First-principles data

Th3P4-type La<sub>3</sub>Te<sub>4</sub>, lattice parameters and atomic positions from r2SCAN+rVV10 | hybrid DFT (HSE06) | calculated E<sub>g</sub> 0.0 eV
scheelite SrWO4 (space group I41/a), on the r2SCAN structure | hybrid DFT (HSE06) | calculated E<sub>g</sub> 6.1 eV
chalcopyrite AgGaSe<sub>2</sub>, r2SCAN-optimized structure | B3LYP | calculated E<sub>g</sub> 1.6 eV; vs experiment: band gap = 1.7 eV (optical absorption edge)
orthorhombic K<sub>3</sub>SbS<sub>4</sub> | DFT-PBE | calculated E<sub>g</sub> 2.1 eV
CsCl-type TlBr, lattice parameters and atomic positions from r2SCAN+rVV10 | QSGW with the vertex | calculated E<sub>g</sub> 3.5 eV; vs experiment: band gap = 2.8 eV
TlCr5Se8 (space group C2/m), on the r2SCAN structure | PBE0 | calculated E<sub>g</sub> 1.5 eV
filled skutterudite CeFe4P12, structure relaxed at the r²SCAN level | DD-r2SCANH with spin-orbit coupling | calculated E<sub>g</sub> 0.7 eV; vs experiment: optical gap = 0.23 eV (filled skutterudite, optical)
pyrite-type PtSb2 (space group Pa-3), on the r2SCAN structure | hybrid DFT (HSE06) | calculated E<sub>g</sub> 0.1 eV; vs experiment: band gap = 0.07 eV (295 K)
monoclinic NiP<sub>2</sub>, r2SCAN-optimized structure | PBE0 | calculated E<sub>g</sub> 1.7 eV; vs experiment: optical gap = 0.73 eV (300 K, direct)
CaZn<sub>2</sub>P<sub>2</sub> (space group P-3m1), r2SCAN-optimized structure | B3LYP | calculated E<sub>g</sub> 2.0 eV
spinel ZnCr<sub>2</sub>Se<sub>4</sub> | DFT (r2SCAN) | calculated E<sub>g</sub> 0.7 eV; vs experiment: optical gap = 1.28 eV (spinel, optical measurement)
SrHI3O9 (space group P21/c), on the r2SCAN structure | evGW0 | calculated E<sub>g</sub> 5.6 eV
orthorhombic perovskite TbScO<sub>3</sub>, r2SCAN-optimized structure | r2SCANh (remark: 4f levels left out) | calculated E<sub>g</sub> 6.0 eV; vs experiment: TbScO3 (Pnma): band gap = 5.61 eV (film, ellipsometry)
C1b MnNiSb | PBE0 | calculated E<sub>g</sub> 0.0 eV; vs experiment: band gap = 0 eV (C1_b half-Heusler, metallic, no gap)
kieserite-type FeSO<sub>4</sub>·H<sub>2</sub>O | r2SCANh | calculated E<sub>g</sub> 3.1 eV
wolframite-type MgWO4 (space group P2/c), on the r2SCAN structure | HISS | calculated E<sub>g</sub> 5.6 eV; vs experiment: band gap = 4.95 eV (77 K, excitation threshold of thermally stimulated luminescence)
EuGa2Se4 (space group Fddd) | r2SCAN+rVV10 | calculated E<sub>g</sub> 0.3 eV
chalcopyrite AgGaS<sub>2</sub> | hybrid DFT (HSE06) | calculated E<sub>g</sub> 2.2 eV; vs experiment: band gap = 2.73 eV (direct)
NaSmP<sub>2</sub>S<sub>6</sub> (space group P2<sub>1</sub>/c), r2SCAN-optimized structure | r2SCAN0 (remark: 4f levels left out) | calculated E<sub>g</sub> 4.7 eV
rhombohedral TiF<sub>3</sub> | r2SCAN-L | calculated E<sub>g</sub> 0.1 eV
antifluorite Na<sub>2</sub>Se, lattice parameters and atomic positions from r2SCAN+rVV10 | G0W0 from r2SCAN | calculated E<sub>g</sub> 4.2 eV
InF3 (space group R-3c) | rev-vdW-DF2 | calculated E<sub>g</sub> 4.1 eV; vs experiment: band gap = 8.2 eV
cubic perovskite CsPbCl<sub>3</sub>, lattice parameters and atomic positions from r2SCAN+rVV10 | G0W0 from PBE | calculated E<sub>g</sub> 3.5 eV
rock salt YbS | r2SCAN+D3 | calculated E<sub>g</sub> 0.0 eV; vs experiment: band gap = 1.3 eV